K3NaFeCl6 (R-3c): theory against experiment

Lattice constant c. Calculations give 13.71 Å with r²SCAN. Experiment gives 13.852 Å (diffraction), 13.91 Å (rinneite), 13.863 Å (293 K, diffraction) and 13.84 Å (rinneite).

Volume. Calculations give 25.36 Å³/atom with r2SCAN+U+rVV10. Experiment gives 25.49 Å³/atom (10 K, diffraction) and 25.66 Å³/atom (84 K, diffraction).

Lattice constant a. Calculations give 12.02 Å with r²SCAN. In the lab it is 11.98 Å (rinneite) and 11.893 Å (10 K, diffraction).

Density. Calculations give 2.43 g/cm³ with r2SCAN+U+rVV10. Measurements give 2.3 g/cm³ (rinneite).